compound & symmetry & system & observed & theory & remark & result \\
\hline
PbCdSe₂ & Pmn2₁ & - & - & r2SCAN & - & calculated band gap 0.91 eV \\
zabuyelite (Li2CO3) & C2/c & -0.75% biaxial strain in the (100) plane & unstrained Li2CO3 (C2/c): optical gap 7.5 eV (roughly, between 7.1 and 7.6 eV by the onset's assumed shape, at 295 K, by reflection electron energy loss spectroscopy) & HSE06@PBE & - & calculated smallest direct gap 7.377 eV \\
Ta₂W₂MoS₁₀ & - & ultrathin sheet & - & vdW-DF-cx & - & calculated band gap 0.00 eV \\
TaSi₄C₅ & Imm2 & - & - & PET-MAD-S 1.6 (machine-learned potential) & - & formation energy -0.17 eV/atom \\
FeAg3 & Pm-3m & - & - & PBE & not the ground state & calculated band gap 0.00 eV \\
TaWS₂Se₂ & P3m1 & -4.5% (0001) biaxial strain & - & PBE+D3(BJ) & - & volume 17.8 Å³/atom \\
SrCuP & P63/mmc & - & - & vdW-DF2 & - & lowest optical phonon at the zone centre (negative if imaginary) 89.53 cm⁻¹ \\
zirconium(IV) molybdate & P-3m1 & (0001) in-plane biaxial strain of +1.5%, no out-of-plane cell relaxation & - & PET-OMat-S+D3(BJ) (machine-learned potential) & - & energy relative to the unstrained cell 3.634 meV/atom; mean in-plane stress, positive in tension 2.252 GPa \\
MgLi₂ & Fd-3m & - & - & r2SCAN & without LO-TO splitting & highest zone-center phonon 502 cm-1 \\
hafnium mononitride & P6₃/mmc & - & - & PBEsol & doubtful & mean Fermi velocity 6.514 10⁵ m/s \\
MnFeCo₆ & P4/mmm & - & - & MEAM (force field) & - & volume 11.2 Å³/atom \\
CaAl₂HfO₆ & R32 & - & - & GW (G₀W₀@PBE) & - & calculated band gap 5.69 eV \\
h-magnesia & P6₃/mmc & +0.75% axial strain in the [0001] direction & unstrained MgO (magnesia, Fm-3m): band gap 7.8 eV & GW (G₀W₀@PBE) & - & calculated smallest direct gap 5.410 eV \\
ordered In₀.₅Al₁.₅O₃ & Pm & - & - & PBE & doubtful & hole mass (harmonic mean over directions) 2.619 m_e \\
ordered Sn₁.₅Ge₀.₅C & P3m1 & - & - & LDA & - & formation energy 0.81 eV/atom \\
Ba2FeTeO6 & Fm-3m & - & - & PBEsol & - & density 6.751 g/cm³; mean distance to the nearest neighbour 2.207 Å; lattice constant a 8.169 Å; mean distance from the Fe site to its 6 nearest neighbours 2.034 Å \\
In₂GaAlO₆ & Cm & shear strain of +4.5% between the [100] and [010] directions & - & HSE06@PBE & - & calculated smallest direct gap 3.179 eV \\
BaCuIrAs2 & I-4m2 & - & - & SevenNet-l3i5 (machine-learned potential) & - & elastic Debye temperature 190.5 K \\
CaAg₂GeO₄ & I-42m & +2.4% axial strain in the [100] direction & - & MACE-MPA-0 (machine-learned potential) & - & energy relative to the unstrained cell 1.162 meV/atom; uniaxial stress, positive in tension 1.001 GPa \\
Zr₄CoPt₃Si₄ & Pm & - & - & SevenNet-l3i5 (machine-learned potential) & - & volume 16.2 Å³/atom \\
TiSSe & - & ultrathin sheet & - & LDA & - & density of states within about 0.2 eV of the Fermi level 0.284 states/eV per atom; mean in-plane Young's modulus of the sheet 67.93 N/m \\
ZrNiSi₂ & Pmn2₁ & - & - & MACE-MPA-0 (machine-learned potential) & - & volume 14.3 Å³/atom \\
Si₂GeO₆ & C2 & -1% axial strain in the [010] direction & - & PBE & doubtful & hole mass (harmonic mean over directions) 3.588 m_e \\
HfGeO4 & I-4m2 & - & - & PBEsol & - & static dielectric constant 12.2 \\
TaNb3Co8 & P3m1 & spins ferromagnetic & - & PBEsol & - & lattice constant a 4.701 Å; lattice constant c 7.646 Å; density 10.57 g/cm³; mean distance to the nearest neighbour 2.471 Å \\
Zr₃VC₂N₂ & R3m & - & - & optB86b-vdW & - & density of states within about 0.2 eV of the Fermi level 0.367 states/eV per atom \\
Fe₁₃Co₃ & P4/mmm & +1.5% (001) biaxial strain & - & PBE & - & volume 11.7 Å³/atom \\
Mo3VS2Te6 & Pmm2 & - & - & rev-vdW-DF2 & - & volume 23.7 Å³/atom \\
Ni₃Pb₂S₂ & R-3m & - & - & HSE06 & - & calculated band gap 0.00 eV \\
K2NiF4-type Sr₂ZrO₄ & - & +1% uniaxial deformation along [110], cell otherwise fixed & - & HSE06@PBE & - & calculated band gap 5.10 eV \\
nickel monoaluminide & R-3m & - & - & PET-OMat-S (machine-learned potential) & without LO-TO splitting & highest zone-center phonon 338 cm-1 \\
InAl2Sb3 & P1 & +4.5% uniaxial strain along [001], other dimensions held & - & r²SCAN0 & - & calculated smallest direct gap 1.977 eV \\